First-principles data

hybrid DFT (HSE06) gives a 2D form of W2Se3S (remark: doubtful) a CBM depth below vacuum of 3.51 eV.
DFT (LDA) predicts that Pb3S2Te (space group P-3m1) has a heat of formation of -0.51 eV per atom.
r2SCAN+D3(BJ) gives MoWNb2S8 (space group P3m1) (+1% biaxial strain parallel to (0001)) a strain energy E_s of 2.830 meV atom⁻¹ and an average in-plane stress (tensile positive) of 2.680 GPa.
DFT-PBEsol gives B1 lithium chloride (+2% biaxial strain in (110), no Poisson relaxation) (remark: without LO-TO splitting) an ω_max(Γ) of 191 cm^-1. Experiment gives LiCl (Fm-3m) a highest zone-centre phonon of 201 cm⁻¹ (film, far-infrared transmission).
DFT-PBEsol predicts that HfCaAs2 (space group R-3m) (-0.5% biaxial strain parallel to (0001)) has a D(E) averaged from about 0.2 eV below to about 0.2 eV above E_F of 0.162 states/eV per atom, an average Fermi velocity of 6.502 10⁵ m/s, a strain energy E_s of 0.498 meV atom⁻¹ and an average in-plane stress (tensile positive) of -0.693 GPa.
rev-vdW-DF2 predicts that ZnSnS2 (space group P-6m2) (0.5 GPa) has a volume per atom of 26.6 Å^3/atom.
PBEsol+D3(BJ) gives Al2SeS (space group Cm) a volume per atom of 22.3 Å^3/atom.
DFT (LDA) gives NbWV2O8 (space group Cmm2) (no spin) (remark: doubtful: it includes the strain energy of another functional's geometry) an energy difference E − E_FM (reference initialized as FM) of -1.17 meV per V atom.
PET-OMat-S (machine-learned potential) gives Ru2Nb3N5 (space group R-3m) (at 6 GPa) a volume per atom of 10.3 Å^3/atom.
DFT-PBE predicts that cesium silver antimony iodide (space group P4/mmm) has a volume per atom of 45.6 Å^3/atom.
DFT (r2SCAN) predicts that SnSi5Ge6 (space group Cm) (remark: doubtful: it includes the strain energy of another functional's geometry) has a heat of formation of 0.05 eV per atom.
PBE+U predicts that Ni2PO5 (space group I41/amd) has a maximum spin magnetic moment on a single atom of 1.650 Bohr magnetons.